First-principles data

## HfPt₅ (F4̄3m, #216)
SevenNet-0 (machine-learned potential) results
enthalpy of formation: -0.6 eV/atom

## LiBS2 (P3m1), -2% uniaxial strain along [0001]
SevenNet-l3i5 (machine-learned potential) results
mean atomic volume: 15 Å3/atom

## SnGe₂Se₃ (P3m1, #156)
SevenNet-l3i5 (machine-learned potential) results
mean atomic volume: 25 Å3/atom

## NaAu₂ (Fd3̄m, #227)
LDA results
DOS(EF): 0.220 states/eV per atom

## TaWC₂ (R3̄m, #166), uniaxial strain ε = -0.8% along [11̄00]
GGA-PBEsol results
mean atomic volume: 11 Å3/atom

## AuScSe₂ (P3m1, #156), (112̄0) plane strained biaxially by +2.4%
GGA-PBEsol results
strain energy Es: 2.945 meV atom⁻¹
mean in-plane stress (negative in compression): 0.878 GPa

## LaYAl₂O₆ (P4/mmm, #123), P = 4.5 GPa
SCAN results
computed Eg: 3.7 eV

## rosiaite (lead metaantimonate), (101̄0) plane strained biaxially by +2.4%
r²SCAN+rVV10+SOC results
mean atomic volume: 15 Å3/atom
measured: unstrained PbSb2O6 (P-31m): volume = 14.49 Å³/atom (diffraction)

## Ni₂AsCl (P4mm, #99)
rev-vdW-DF2 results
DOS within ~0.2 eV of EF: 0.802 states/eV per atom
mean magnitude of the group velocity on the Fermi surface: 2.425 10⁵ m/s

## Li₂GaBC₂ (P6̄m2, #187)
SevenNet-0 (machine-learned potential) results
enthalpy of formation: 0.3 eV/atom

## WS₂ (tungsten disulphide) (P6₃/mmc, #194), uniaxial [112̄0] strain of +2.4%, laterally clamped
optB86b-vdW results
computed minimum direct band gap: 1.677 eV
measured: unstrained WS2 (P63/mmc): smallest direct gap = 1.98 eV (300 K, A exciton transition energy, exciton binding not added)

## KTlBr₂ (P3̄m1, #164)
RPBE results
Hill shear modulus: 5.68 GPa
E_Hill: 14.87 GPa
elastic stiffness coefficient c11: 19.03 GPa
elastic stiffness coefficient c12: 10.37 GPa
elastic stiffness coefficient c13: 8.37 GPa

## Y₂MnFeO₆ (P6̄m2, #187), P = 16 GPa
GGA-PBEsol results
remark: not the ground state
DOS within ~0.2 eV of EF: 0.442 states/eV per atom
spin polarization ratio near the Fermi energy: -56.52 %
largest on-site spin moment: 2.945 μ_B

## Mo3S4Se2 (P3m1), on the lattice of Hf3S4Se2
SCAN results
remark: doubtful
DOS within ~0.2 eV of EF: 0.633 states/eV per atom

## zeta phase FeZn₁₃, (001) plane strained biaxially by -1%
GGA-PBE results
first-shell Zn bond distance (max.): 3.227 Å
out-of-plane strain ε⊥ for the (001) orientation: 0.865 %

## BaHgSe₂ (R3̄m, #166)
GGA-PBE results
elastic stiffness coefficient c13: 18.77 GPa
elastic stiffness coefficient c33: 51.75 GPa
elastic stiffness coefficient c44: 1.73 GPa